First-principles data

Compound & Space group & Method & Result & expt. \\
\hline
cadmium aluminum oxide (CdAl2O4) & P21/m, No. 11 & r2SCAN & effective mass of electrons 0.39 mₑ & - \\
tungsten germanide (WGe2) & I4/mmm, No. 139 & r2SCAN & unit-cell parameter a 3.323 Å; lattice parameter c 8.181 Å; ρ 12.10 g/cm^3; average nearest-neighbor distance 2.670 Å; minimum first-shell distance around Ge 2.655 Å; longest Ge–X distance (X = first-shell neighbor) 2.763 Å & a = 3.32, c = 8.192 Å (powder, diffraction), density 12.1 g/cm³ (MoSi2 type, X-ray density, Ge-rich limit of homogeneity range, X-ray powder diffraction) \\